Simulation summary

Compound & Symmetry & Case & Theory & Remark & Result & lab value \\
\hline
Pb3HfSn2O9 & P4/mmm, tetragonal & - & revPBE & - & calculated smallest direct gap 2.123 eV & - \\
ordered RuGe0.25Si0.75 & R3, rhombohedral & - & vdW-DF-C09 & - & calculated smallest direct gap 0.285 eV & - \\
Sr2HfSnO6 & I4/m, tetragonal & uniaxially strained by -2% along [110] & vdW-DF & doubtful & hole mass (harmonic mean over directions) 2.101 m_e & - \\
monoclinic rubidium tantalate & C2/m, monoclinic & - & DFT (PBEsol) & - & volume 17 Å³ per atom & volume 16.53 Å³/atom (diffraction) \\
tungsten triselenide (WSe3) & P6/mmm, hexagonal & P = 8 GPa & hybrid DFT (HSE06) & - & calculated band gap 0.0 eV & - \\
hexagonal tungsten carbide & P-6m2, hexagonal & under biaxial strain of +1% in the (0001) plane & DFT (r2SCAN) & - & density of states within about 0.2 eV of the Fermi level 0.139 states/eV per atom; energy relative to the unstrained cell 5.780 meV/atom; mean in-plane stress, positive in tension 8.726 GPa & - \\
rutile germania & P42/mnm, tetragonal & P = 16 GPa & rigid-ion Morse (force field) & - & volume 9 Å³ per atom & GeO2 (P42/mnm) at ambient pressure: volume 9.20 Å³/atom (diffraction) \\
A-site-ordered BaLaMn2O6 & - & moments aligned ferromagnetically & DFT-LDA & doubtful: it includes the strain energy of another functional's geometry & energy of formation -2.8 eV per atom & - \\